First-principles data

SrPdF6 [Fm-3m]
functional: HSEsol
volume: 19 Å³ per atom

Rb2SeBr4 [I4/mmm], +1% biaxial strain in the (110) plane
functional: SevenNet-l3i5 (machine-learned potential)
volume: 42 Å³ per atom

MgO2 [Pa-3]
functional: HSE06
volume: 9 Å³ per atom

Y2Co2Cu [Immm]
functional: PBEsol
volume: 17 Å³ per atom

CsMgP [P4/nmm]
functional: r2SCAN
volume: 29 Å³ per atom

Au2InAlS2Se2 [C2], -1% biaxial strain in the (010) plane
functional: SevenNet-l3i5 (machine-learned potential)
volume: 25 Å³ per atom

LiNbO3-type LiTaO3, at 5 GPa
functional: r2SCAN
volume: 10 Å³ per atom
experiment: LiTaO3 (R3c) at ambient pressure: volume = 10.57 Å³/atom (293 K, diffraction)

MgHgZnSe3 [Cm]
functional: HISS
volume: 26 Å³ per atom

Ca3SeC3 [Cmmm], +1% uniaxial strain along [010]
functional: r2SCAN
volume: 21 Å³ per atom

ScAgNiSn [F-43m]
functional: WC
volume: 17 Å³ per atom

Cd2Be2S3Se [R3m]
functional: r2SCAN
volume: 20 Å³ per atom

LaFeF6 [Fm-3m], -1.6% biaxial strain in the (110) plane
functional: PET-OMat-S (machine-learned potential)
volume: 19 Å³ per atom

MgLa2GeO6 [R-3]
functional: HSE06
volume: 12 Å³ per atom

VMnIrNi [Pmmm], +1% uniaxial strain along [100]
functional: PBEsol
remark: doubtful
volume: 12 Å³ per atom

PdAu2Sn4 [R-3m]
functional: optB88-vdW
volume: 25 Å³ per atom

Cs3Au2Cl [Immm]
functional: HSE06
volume: 49 Å³ per atom

TiAuZn2 [P4/mmm]
functional: HSE06
volume: 16 Å³ per atom

Ba2CdTeO6 [Fm-3m]
functional: HSE06
volume: 15 Å³ per atom

CsVTe2 [C2/c]
functional: PET-OMat-S (machine-learned potential)
volume: 42 Å³ per atom

GaAsS4 [I-4], at 1.5 GPa
functional: vdW-DF3-opt2
volume: 22 Å³ per atom

GaAl3Sb3As [Pm]
functional: PBEsol
volume: 28 Å³ per atom

InAuO2 [P63/mmc]
functional: N12
volume: 15 Å³ per atom

CsRb2BiF6 [R3], -0.5% biaxial strain in the (0001) plane
functional: r2SCAN
volume: 23 Å³ per atom

MgRh5 [P-62m], -1% biaxial strain in the (0001) plane
functional: HSE03
volume: 14 Å³ per atom

InHgBi2As2 [Pm]
functional: PBEsol
volume: 26 Å³ per atom

BClBrI [P21/m]
functional: LDA
volume: 29 Å³ per atom

CuInSb [P3m1]
functional: r2SCAN
volume: 23 Å³ per atom

NaLi2As [Fm-3m]
functional: vdW-DF-cx
volume: 17 Å³ per atom

MgIrCu2 [P4/mmm]
functional: PBEsol
volume: 13 Å³ per atom

Ti2Ge5C7 [R3m], -2.4% biaxial strain in the (0001) plane
functional: PET-OMat-S (machine-learned potential)
volume: 12 Å³ per atom

SrMgZnGa2 [I-4m2], at 3 GPa
functional: r2SCAN+D3(BJ)
volume: 20 Å³ per atom

Hf2PdSi2 [Immm], at 4.5 GPa
functional: LDA
volume: 16 Å³ per atom